Simulation summary

At the PBEsol + spin-orbit coupling level, BaPdSb2 in Cmcm shows an ωp of 3.4 eV, a root-mean-square Fermi velocity of 0.63 ×10⁶ m/s, a DOS at EF summed over both spin channels of 0.30 per eV per atom, an EPC constant λ of 0.38, a transport electron-phonon coupling constant of 0.37 and a phonon energy at 50% of the integrated transport EPC strength λtr of 8.6 meV.
According to PBEsol + spin-orbit coupling, tantalum monoboride (TaB) in Cmcm has a plasma frequency along the a axis of 3.9 eV, a b-axis plasma energy of 4.8 eV and a plasma frequency ωp along c of 4.8 eV.
As measured, SrPd2P2 (I4/mmm) has an electron–phonon coupling constant of 0.42 (single crystal, by McMillan's formula). At the r²SCAN level, SrPd2P2 in I4/mmm shows an ωp of 5.0 eV, a root-mean-square Fermi velocity of 0.68 ×10⁶ m/s, a DOS at EF summed over both spin channels of 0.36 per eV per atom, an EPC constant λ of 0.53, a transport electron-phonon coupling constant of 0.54 and a phonon energy at 50% of the integrated transport EPC strength λtr of 9.8 meV.
According to r²SCAN, Sr2AlSi3 in Imm2 has an ωp of 3.9 eV, a root-mean-square Fermi velocity of 0.63 ×10⁶ m/s, a DOS at EF summed over both spin channels of 0.35 per eV per atom, an EPC constant λ of 0.50, a transport electron-phonon coupling constant of 0.52 and a phonon energy at 50% of the integrated transport EPC strength λtr of 19 meV.
According to PBEsol + spin-orbit coupling, BaPt3Cu2 in P6/mmm has a plasma frequency along the a axis of 2.9 eV and a plasma frequency ωp along c of 3.0 eV.
At the PBEsol + spin-orbit coupling level, B2 ScIr in Pm-3m shows an ωp of 3.0 eV, a root-mean-square Fermi velocity of 0.55 ×10⁶ m/s, a DOS at EF summed over both spin channels of 0.18 per eV per atom, an EPC constant λ of 0.04, a transport electron-phonon coupling constant of 0.04 and a phonon energy at 50% of the integrated transport EPC strength λtr of 14 meV.
At the r²SCAN level, iridium monoboride (IrB) in Cmcm shows an ωp of 3.7 eV, a root-mean-square Fermi velocity of 0.75 ×10⁶ m/s, an electron–phonon coupling-weighted log-average phonon energy ħω_log of 16 meV, an Allen–Dynes root-mean-square phonon frequency ω2 of 36 meV, a product λ⟨ω²⟩ of electron-phonon coupling strength and mean-square phonon energy of 180 meV² and a phonon energy ħω where cumulative λ(ω) reaches λ/2 of 13 meV.
At the r²SCAN level, Fe3Al2Si4 in Cmcm shows a plasma frequency along the a axis of 5.3 eV, a b-axis plasma energy of 1.0 eV and a plasma frequency ωp along c of 1.0 eV.
According to r²SCAN, Cu7Ag in P4/mmm has a plasma frequency along the a axis of 8.8 eV and a plasma frequency ωp along c of 8.5 eV.
According to r²SCAN, PrPd2As2 in I4/mmm has a plasma frequency along the a axis of 4.1 eV and a plasma frequency ωp along c of 5.1 eV.
According to r²SCAN, YRhGe in Pnma has a plasma frequency along the a axis of 2.5 eV, a b-axis plasma energy of 3.5 eV and a plasma frequency ωp along c of 3.0 eV.
According to r²SCAN, DyMgIn in P-62m has an ωp of 1.8 eV, a root-mean-square Fermi velocity of 0.49 ×10⁶ m/s, an electron–phonon coupling-weighted log-average phonon energy ħω_log of 12 meV, an Allen–Dynes root-mean-square phonon frequency ω2 of 14 meV, a product λ⟨ω²⟩ of electron-phonon coupling strength and mean-square phonon energy of 19 meV² and a phonon energy ħω where cumulative λ(ω) reaches λ/2 of 12 meV.
At the r²SCAN level, VNi2Zn in P4/mmm shows an ωp of 5.1 eV, a root-mean-square Fermi velocity of 0.45 ×10⁶ m/s, an electron–phonon coupling-weighted log-average phonon energy ħω_log of 23 meV, an Allen–Dynes root-mean-square phonon frequency ω2 of 25 meV, a product λ⟨ω²⟩ of electron-phonon coupling strength and mean-square phonon energy of 180 meV² and a phonon energy ħω where cumulative λ(ω) reaches λ/2 of 23 meV.
At the r²SCAN level, ErGa3 in Pm-3m shows an ωp of 7.4 eV, a root-mean-square Fermi velocity of 0.94 ×10⁶ m/s, a DOS at EF summed over both spin channels of 0.44 per eV per atom, an EPC constant λ of 0.68, a transport electron-phonon coupling constant of 0.68 and a phonon energy at 50% of the integrated transport EPC strength λtr of 12 meV.
According to r²SCAN, La2PtAuAl6 in P4mm has an ωp of 4.0 eV, a root-mean-square Fermi velocity of 0.55 ×10⁶ m/s, a DOS at EF summed over both spin channels of 0.43 per eV per atom, an EPC constant λ of 0.42, a transport electron-phonon coupling constant of 0.40 and a phonon energy at 50% of the integrated transport EPC strength λtr of 13 meV.
At the PBEsol + spin-orbit coupling level, LuV6Sn6 in P6/mmm shows an ωp of 1.8 eV, a root-mean-square Fermi velocity of 0.29 ×10⁶ m/s, an electron–phonon coupling-weighted log-average phonon energy ħω_log of 10 meV, an Allen–Dynes root-mean-square phonon frequency ω2 of 18 meV, a product λ⟨ω²⟩ of electron-phonon coupling strength and mean-square phonon energy of 76 meV² and a phonon energy ħω where cumulative λ(ω) reaches λ/2 of 11 meV.
Experimentally, Cu (Fm-3m) has a plasma energy of 9.04 eV (unscreened Drude value) and an electron–phonon coupling constant of 0.08 (femtosecond pump-probe reflectivity). According to r²SCAN, fcc copper has an ωp of 9.3 eV, a root-mean-square Fermi velocity of 1.15 ×10⁶ m/s, a DOS at EF summed over both spin channels of 0.29 per eV per atom, an EPC constant λ of 0.13, a transport electron-phonon coupling constant of 0.13 and a phonon energy at 50% of the integrated transport EPC strength λtr of 19 meV.
According to r²SCAN, La3Ru in Pnma has a plasma frequency along the a axis of 1.8 eV, a b-axis plasma energy of 1.9 eV and a plasma frequency ωp along c of 1.7 eV.
At the PBEsol + spin-orbit coupling level, PtSnSi in R-3m shows an ωp of 6.5 eV, a root-mean-square Fermi velocity of 0.91 ×10⁶ m/s, an electron–phonon coupling-weighted log-average phonon energy ħω_log of 8.8 meV, an Allen–Dynes root-mean-square phonon frequency ω2 of 15 meV, a product λ⟨ω²⟩ of electron-phonon coupling strength and mean-square phonon energy of 150 meV² and a phonon energy ħω where cumulative λ(ω) reaches λ/2 of 8.0 meV.
At the r²SCAN level, Th3P4-type La3Te4 shows an ωp of 2.0 eV, a root-mean-square Fermi velocity of 0.22 ×10⁶ m/s, a DOS at EF summed over both spin channels of 1.03 per eV per atom, an EPC constant λ of 0.90, a transport electron-phonon coupling constant of 0.88 and a phonon energy at 50% of the integrated transport EPC strength λtr of 8.0 meV.
At the r²SCAN level, Nb6RuIn in Pm-3 shows an ωp of 3.5 eV, a root-mean-square Fermi velocity of 0.33 ×10⁶ m/s, an electron–phonon coupling-weighted log-average phonon energy ħω_log of 18 meV, an Allen–Dynes root-mean-square phonon frequency ω2 of 20 meV, a product λ⟨ω²⟩ of electron-phonon coupling strength and mean-square phonon energy of 250 meV² and a phonon energy ħω where cumulative λ(ω) reaches λ/2 of 17 meV.
According to PBEsol + spin-orbit coupling, SrPtSb in P-6m2 has a plasma frequency along the a axis of 5.3 eV and a plasma frequency ωp along c of 3.0 eV.
At the r²SCAN level, BaAg2 in P6/mmm shows a plasma frequency along the a axis of 4.4 eV and a plasma frequency ωp along c of 3.3 eV.
At the PBEsol + spin-orbit coupling level, Pt2CuAl in P4/mmm shows an ωp of 3.9 eV, a root-mean-square Fermi velocity of 0.64 ×10⁶ m/s, an electron–phonon coupling-weighted log-average phonon energy ħω_log of 12 meV, an Allen–Dynes root-mean-square phonon frequency ω2 of 17 meV, a product λ⟨ω²⟩ of electron-phonon coupling strength and mean-square phonon energy of 47 meV² and a phonon energy ħω where cumulative λ(ω) reaches λ/2 of 10 meV.
At the GGA-PBEsol level, D019 Fe3Ga shows a ħω_p (majority spin) of 2.3 eV, a N(EF) for majority spin of 0.45 per eV per atom, a majority-spin electron–phonon coupling constant λ of 0.24, an electron–phonon transport coupling constant λtr for majority-spin carriers of 0.29, a Drude plasma energy ħω_p in the minority-spin channel of 1.8 eV and a minority-spin density of states at the Fermi level of 0.35 per eV per atom.
According to r²SCAN, TiNiAs in Pnma has an ωp of 2.1 eV, a root-mean-square Fermi velocity of 0.19 ×10⁶ m/s, a DOS at EF summed over both spin channels of 0.65 per eV per atom, an EPC constant λ of 0.41, a transport electron-phonon coupling constant of 0.42 and a phonon energy at 50% of the integrated transport EPC strength λtr of 18 meV.
At the GGA-PBEsol level, FeNi4 in I4/m shows a ħω_p (majority spin) of 5.0 eV, a N(EF) for majority spin of 0.17 per eV per atom, a majority-spin electron–phonon coupling constant λ of 0.06, an electron–phonon transport coupling constant λtr for majority-spin carriers of 0.058, a Drude plasma energy ħω_p in the minority-spin channel of 2.6 eV and a minority-spin density of states at the Fermi level of 1.60 per eV per atom.
According to PBEsol + spin-orbit coupling, LaPt in Cmcm has an ωp of 5.0 eV, a root-mean-square Fermi velocity of 0.58 ×10⁶ m/s, a DOS at EF summed over both spin channels of 0.68 per eV per atom, an EPC constant λ of 0.41, a transport electron-phonon coupling constant of 0.39 and a phonon energy at 50% of the integrated transport EPC strength λtr of 9.3 meV.
At the PBEsol + spin-orbit coupling level, MgCu2-type BaPt2 shows an ωp of 3.5 eV, a root-mean-square Fermi velocity of 0.44 ×10⁶ m/s, a DOS at EF summed over both spin channels of 0.51 per eV per atom, an EPC constant λ of 0.34, a transport electron-phonon coupling constant of 0.32 and a phonon energy at 50% of the integrated transport EPC strength λtr of 11 meV.
At the PBEsol + spin-orbit coupling level, Pd4Au3In in I4/mmm shows a plasma frequency along the a axis of 3.9 eV and a plasma frequency ωp along c of 4.1 eV.
According to PBEsol + spin-orbit coupling, Heusler YAu2In in Fm-3m has an ωp of 6.1 eV, a root-mean-square Fermi velocity of 0.83 ×10⁶ m/s, an electron–phonon coupling-weighted log-average phonon energy ħω_log of 5.1 meV, an Allen–Dynes root-mean-square phonon frequency ω2 of 8.2 meV, a product λ⟨ω²⟩ of electron-phonon coupling strength and mean-square phonon energy of 54 meV² and a phonon energy ħω where cumulative λ(ω) reaches λ/2 of 4.4 meV.
According to r²SCAN, D022 NbPd3 has an ωp of 4.5 eV, a root-mean-square Fermi velocity of 0.51 ×10⁶ m/s, an electron–phonon coupling-weighted log-average phonon energy ħω_log of 17 meV, an Allen–Dynes root-mean-square phonon frequency ω2 of 18 meV, a product λ⟨ω²⟩ of electron-phonon coupling strength and mean-square phonon energy of 85 meV² and a phonon energy ħω where cumulative λ(ω) reaches λ/2 of 18 meV.